According to PBEsol, a (001)-oriented AuCsTeSe2 surface in C2/c (t_film = 7.3 Å) has a specific surface energy of 0.12 J/m2.

According to PET-OMat-S (machine-learned potential), substitutional nickel on the platinum site (6-fold site) in Pt3Se4 in I4_1/amd (sublattice concentration 1/12) has a substitution energy of 0.07 eV.

According to HSE06, a (10-10)-oriented MnTaGe surface in P-62m (t_film = 5.6 Å) has a calculated VBM–CBM gap of 0.00 eV.

According to LDA, an isolated sheet of MoTiZr2Se8 in C2/m (1 ML) (remark: doubtful) has a DOS within ~0.2 eV of EF of 0.566 states/eV per atom.

According to v2-sregTM, WIrO5 in Amm2 has a DOS within ~0.4 eV of EF of 0.266 states/eV per atom.

At the HSE06 level, substitutional indium on the germanium site in ZnGeO3 in Pnma (sublattice concentration 1/8) (remark: doubtful: it includes the strain energy of another functional's geometry) shows a substitution energy of 3.42 eV.

At the MACE-MPA-0 (machine-learned potential) level, LaY2Fe8Ni in R3m shows a V/N of 15.9 Å^3/atom.

According to HSE06, a (010)-oriented ordered PbS0.25Se0.25Te0.5 surface in Cm (t_film = 4.4 Å) has a calculated lowest direct band-gap energy E_dir of 1.833 eV.

At the r²SCAN level, neutral interstitial aluminum in AlBa3N3 in P6_3/m (42-atom simulation cell) shows a largest atomic shift in the host crystal of 1.509 Å.

At the MACE-MPA-0 (machine-learned potential) level, A15 PtV3 in Pm-3n shows a V/N of 13.9 Å^3/atom. Experiment gives it a volume of 13.95 Å³/atom (diffraction).

At the MEAM (force field) level, the (11-20) surface of Pd3Ni4 in R3m (6.6 Å film) shows a specific surface energy of 1.69 J/m2.

At the PBEsol level, substitutional silicon on the bismuth site in Al2BiLaO6 in Imm2 (sublattice concentration 1/4) (remark: doubtful: the result may have an error that comes from the set-up or the analysis) shows a highest spin moment of any atom of 0.185 μ_B.

At the optB88-vdW level, a (001)-oriented ZrTe2 surface in C2/m (t_film = 14.5 Å) (remark: doubtful: it includes the strain energy of another functional's geometry) shows a specific surface energy of 1.04 J/m2.

According to SevenNet-l3i5 (machine-learned potential), ordered Ba0.5Ca0.5PtGa in P-3m1 has an E_f of -0.84 eV atom⁻¹.

At the PBEsol level, a neutral Rh vacancy in RhAuCuZn in F-43m (32-atom cell) shows a DOS within ~0.4 eV of EF of 0.344 states/eV per atom.

According to TM, the (010) surface of TlCNS in Pbcm (16.7 Å film) has an electron affinity of 3.50 eV.

At the HSE12s level, a (110)-oriented Zn2Ag3F8 surface in C2/m (t_film = 11.1 Å) shows a VBM depth below vacuum of 8.58 eV.

At the r²SCAN level, As substituting for Sn (next to 1 Ge and 3 Si) in SnGeSi4 in P3m1 (1 in 6) shows a substitution energy of 0.06 eV.

According to r²SCAN, a (11-20)-oriented GaSiO3 surface in P-31m (t_film = 4.7 Å) (remark: doubtful: the cells may differ in a second way, such as a distortion that only some of them made, so their differences needn't come from the stated change) has an electron affinity of 3.52 eV.

According to SevenNet-0 (machine-learned potential), a neutral zirconium antisite on the copper site in Al3Cu2PdZr3 in P31m (relative to the pure elements, supercell of 27 atoms) has an E_f of 1.68 eV.

At the r2SCAN+D3(BJ)-ATM level, substitutional tungsten on the tantalum site in TaLa2KO6 in R3 (sublattice concentration 1/4) shows a net magnetic moment of the simulation cell (spin only) of 1 μ_B and a highest spin moment of any atom of 0.434 μ_B.

At the r²SCAN level, a (101)-oriented CoLaSb2 surface in P4/nmm (t_film = 8.0 Å) shows a mean nearest-neighbour (NN) spacing of 2.730 Å, a film thickness (nucleus to nucleus) of 7.276 Å and a shortest interatomic contact of 2.466 Å.

At the SOGGA11 level, substitutional bromine on the oxygen site (site 1 of 2) in orthorhombic perovskite AlScO3 (sublattice concentration 1/24) shows a net magnetic moment of the simulation cell (spin only) of 1 μ_B.

At the HSE06 level, a (010)-oriented MnLiF4 surface in P2_1/c (t_film = 11.6 Å) shows a VBM depth below vacuum of 9.05 eV.